Within PBE+D3(BJ), MoSe8W3 (Imm2) is found to have a largest W–ligand distance in the first coordination shell of 2.536 angstrom.
SeV (Cmcm) was studied in optB86b-vdW+U, where its magnetization M equals 0.00 Bohr magnetons per atom.
Within r2SCAN, In3AuSn (Cm) is found to have a calculated band gap of 0.00 eV.
In the lab, CoFe (Pm-3m) shows a volume of 11.66 Å³/atom (diffraction). CsCl-type CoFe was studied in PBEsol, where its V/N equals 11.1 A^3/atom.
Within r2SCAN+D3(BJ), GaBNAs (P-6m2) (on the lattice of AlBNAs) is found to have a minimum optical phonon frequency ω_min at the Γ point (imaginary modes negative) of 33.61 cm^-1.
Within PBE, CdS2Zn (P3m1) (-3% biaxial strain in the (0001) plane) (remark: without LO-TO splitting) is found to have a maximum zone-center phonon frequency (no LO-TO splitting) of 336 cm^-1.
AgHgPS3 (Cc) was studied in PBEsol, where its formation energy from the elements equals -0.17 eV atom⁻¹.
HgZnS2 (P3m1) (-2% biaxial strain in the (0001) plane) was studied in LDA, where its perpendicular strain ε_⊥ along the (0001) normal equals 1.582 %.
Within rVV10, CdSeSnTe (R3m) is found to have a V/N of 28.8 A^3/atom.
Within PBEsol, AgAl (R-3m) (-1.2% biaxial strain in the (0001) plane) is found to have a lattice constant a of 2.885 angstrom, a c-axis length of 13.29 angstrom, a density of 7.013 g cm⁻³, a ⟨d_NN⟩ of 2.771 angstrom, a minimum first-shell distance around Ag of 2.771 angstrom and a largest Ag–ligand distance in the first coordination shell of 2.885 angstrom.
In3Li5O4 (Pm) was studied in PBEsol (remark: doubtful), where its electron effective mass m* equals 0.59 m₀.
Within PBE+D3(BJ), Mo2NbReS8 (P-6m2) (-2.25% biaxial strain in the (0001) plane) is found to have a V/N of 16.9 A^3/atom.
O2SnZn (Cmc21) (at 1 GPa) was studied in rev-vdW-DF2, where its V/N equals 13.6 A^3/atom.
Within GFN1-xTB (tight binding), MoS8W3 (P-6m2) (remark: doubtful: it relaxed to a cell whose proportions differ from the given one's by over 8%) is found to have a V/N of 17.1 A^3/atom.
Within PBE, Pt3NiAl4 (R3) (+3% uniaxial strain along [11-20], other dimensions held) is found to have a ⟨d_NN⟩ of 2.554 angstrom, a minimum first-shell distance around Pt of 2.536 angstrom and a largest Pt–ligand distance in the first coordination shell of 3.144 angstrom.
Within PBEsol, BaO6BrCl (Cc) is found to have a minimum first-shell distance around Ba of 2.731 angstrom and a largest Ba–ligand distance in the first coordination shell of 2.973 angstrom.
Experiment gives CsMn2P2 (I4/mmm) a = 4.095, c = 14.204 Å (298 K, X-ray powder diffraction). Within PBEsol, CsMn2P2 (I4/mmm) (no spin) is found to have a lattice constant a of 3.838 angstrom, a c-axis length of 13.90 angstrom, a density of 4.943 g cm⁻³ and a ⟨d_NN⟩ of 2.482 angstrom.
PdPt3Si4 (Pm) was studied in PBE, where its D(E) averaged from about 0.2 eV below to about 0.2 eV above E_F equals 0.247 states/eV per atom.
CdHgSb (F-43m) was studied in PBEsol (remark: without LO-TO splitting), where its maximum zone-center phonon frequency (no LO-TO splitting) equals 97 cm^-1.
Br6CsGe2K (Pm) (-3% uniaxial strain along [100], other dimensions held) was studied in PBEsol, where its strain energy equals 2.253 meV/atom and its uniaxial normal stress (compression negative) equals -0.659 GPa.
Within PBE, a sheet of TaSe2 is found to have a D(E) averaged from about 0.2 eV below to about 0.2 eV above E_F of 0.811 states/eV per atom and an average in-plane Young's modulus of the sheet of 86.03 N/m.
LuAlO3 (R3m) (-3% biaxial strain in the (0001) plane) was studied in PBE0@PBE, where its calculated band gap equals 6.48 eV.
A sheet of TaNbSe2S2I4 (+1.5% uniaxial strain in its plane, at right angles to a shortest lattice vector) was studied in PBE, where its CBM depth below vacuum equals 3.62 eV.
CoNi6Pt7 (C2/m) (+0.5% uniaxial strain along [001]) was studied in LDA, where its magnetization M equals 0.47 Bohr magnetons per atom.